Lattice constant a: calculated and measured

UCdO4 (R-3m)
- calculated, r2SCAN: 3.85 Å
- calculated, PBEsol: 3.81 Å
- experiment: 3.864 Å (α, powder diffraction)

rhombohedral LaGaO3 (R-3c)
- calculated, PBE: 5.599 Å
- calculated, HSE06: 5.526 Å
- calculated, LDA: 5.477 Å
- calculated, PBEsol: 5.526 Å
- calculated, r2SCAN: 5.531 Å
- experiment: 5.579 Å (high-temperature, LaAlO3 type, high-temperature phase, hexagonal axes)
- experiment: 5.543 Å (diffraction)
- experiment: 5.543 Å (trigonal)

LaPd2Ga3 (P6/mmm)
- calculated, r2SCAN: 5.431 Å
- calculated, PBEsol: 5.393 Å
- experiment: 5.444 Å (diffraction)

L21 MnFe2Al
- calculated, PBE: 5.669 Å
- experiment: 5.847 Å (X-ray diffraction)
- experiment: 5.816 Å (L21, 298 K)
- experiment: 5.836 Å (experiment)